r2SCAN meta-GGA gives CoBiS in Pmn21 a lowest optical phonon at the zone centre (negative if imaginary) of 86.52 cm⁻¹.
r2SCAN meta-GGA gives c-BN (under biaxial strain of -0.5% in the (111) plane) a lowest optical phonon at the zone centre (negative if imaginary) of 1042 cm⁻¹, a mean lattice thermal conductivity at 300 K of 867.0 W/(m K), a lattice thermal conductivity across the c axis at 300 K of 865.6 W/(m K), a lattice thermal conductivity along the c axis at 300 K of 870.0 W/(m K) and a mean lattice thermal conductivity at 300 K with a single isotope of each element of 1924 W/(m K). In experiments on unstrained BN (cubic, F-43m), the thermal conductivity is 760 W/(m K) (300 K) and the thermal conductivity is 6 W/(cm K) (300 K).
r2SCAN+D3(BJ)-ATM gives rhombohedral perovskite AlLaO₃ a lowest optical phonon at the zone centre (negative if imaginary) of 31.56 cm⁻¹, a mean electronic relative permittivity of 4.402, a long-wavelength refractive index (mean over directions) of 2.098 and a birefringence (extraordinary less ordinary index) of -0.011. Measurements on AlLaO3 (R-3c) find an electronic permittivity of 4.51 (perovskite, single crystal, FTIR reflectivity with factorized TO-LO fit) and a refractive index of 2 (at 1240 nm, spectroscopic ellipsometry).
r2SCAN meta-GGA predicts that SnGa₄Sb₂Te in #121 (under 8 GPa pressure) has a lowest optical phonon at the zone centre (negative if imaginary) of 36.58 cm⁻¹.
DFT (PBEsol) gives Zn₃AuPd₂ in #123 a lowest optical phonon at the zone centre (negative if imaginary) of 61.93 cm⁻¹.
SevenNet-l3i5+D3(BJ) (machine-learned potential) predicts that Sn₃S₂Se₄ in #156 (uniaxial strain ε = -0.5% along [0001]) has a lowest optical phonon at the zone centre (negative if imaginary) of 19.99 cm⁻¹.
HSE06 hybrid DFT predicts that ordered Cd₀.₂₅Hg₀.₂₅Zn₀.₅Te in #8 (uniaxial [100] strain of +2%, laterally clamped) has a lowest optical phonon at the zone centre (negative if imaginary) of 29.31 cm⁻¹.
r2SCAN meta-GGA predicts that 2H-CuScO₂ ([0001], [112̄0] shear strain component = +1.12%) has a lowest optical phonon at the zone centre (negative if imaginary) of 49.76 cm⁻¹.
DFT (PBEsol) gives Sc2SbAsO6 in R3m (+1.6% biaxial strain in the (10-10) plane) a lowest optical phonon at the zone centre (negative if imaginary) of 60.34 cm⁻¹.
SevenNet-l3i5 (machine-learned potential) gives PbHgK₂O₄ in #10 a lowest optical phonon at the zone centre (negative if imaginary) of 52.74 cm⁻¹.
DFT (PBEsol) predicts that ordered Hg₀.₅Zn₀.₅S₀.₅Se₀.₅ in #156 (under biaxial strain of +2% in the (0001) plane) has a lowest optical phonon at the zone centre (negative if imaginary) of 33.54 cm⁻¹, a mean lattice thermal conductivity at 300 K of 1.354 W/(m K), a lattice thermal conductivity across the c axis at 300 K of 1.484 W/(m K), a lattice thermal conductivity along the c axis at 300 K of 1.094 W/(m K) and a mean lattice thermal conductivity at 300 K with a single isotope of each element of 1.363 W/(m K).
r2SCAN meta-GGA predicts that CdPt₄Ba in #216 (using the BaPt₄In cell parameters) has a lowest optical phonon at the zone centre (negative if imaginary) of 57.66 cm⁻¹.